Simulation summary

HSEsol gives ScInAl2N4 (P-4m2) (+2.4% biaxial strain in the (001) plane) a calculated band gap of 3.03 eV.
rVV10 predicts that aluminium trichloride (R$\bar{3}$, no. 148) (3 GPa) has a calculated band gap of 4.99 eV.
r²SCAN-L gives Pt$_{2}$Pd$_{3}$ (I4/mmm, no. 139) (+0.5% isotropic strain within the (110) plane) a calculated band gap of 0.00 eV.
DFT (PBEsol) predicts that In$_{2}$Al$_{4}$N$_{3}$P$_{3}$ (P3m1, no. 156) has a calculated band gap of 0.00 eV.
HSE06 hybrid DFT predicts that Cu$_{3}$Sn (P6$_{3}$/mmc, no. 194) (strained +2.25% in shear between [1$\bar{1}$00] and [11$\bar{2}$0]) has a calculated band gap of 0.00 eV. Measurements on unstrained Cu3Sn (phase not stated) find a band gap of 0 eV (a metal, no gap).
HISS gives MgZn$_{5}$ (R32, no. 155) a calculated band gap of 0.00 eV. As measured, MgZn5 (phase not stated) has a band gap of 0 eV (metallic, no gap).
WC predicts that Zr2N (P-3m1) has a calculated band gap of 0.00 eV.
HISS predicts that Li3IrO4 (Cmmm) (remark: not the ground state) has a calculated band gap of 2.62 eV.
HSE06 hybrid DFT predicts that Cd$_{2}$Zn$_{4}$SeS$_{5}$ (P1, no. 1) has a calculated band gap of 2.58 eV.
DSH predicts that In2Sb2S3Se3 (R3m) (+2% biaxial strain in the (0001) plane, other dimensions held) has a calculated band gap of 1.28 eV.
HSE06+D3(BJ) gives silicon monophosphide (R$\bar{3}$m, no. 166) (1.5 GPa) a calculated band gap of 0.31 eV. In the lab, SiP (Cmc21) at ambient pressure shows a band gap of 1.71 eV.
MS-PBEl gives Ti$_{2}$NbAl$_{2}$ (Amm2, no. 38) a calculated band gap of 0.00 eV.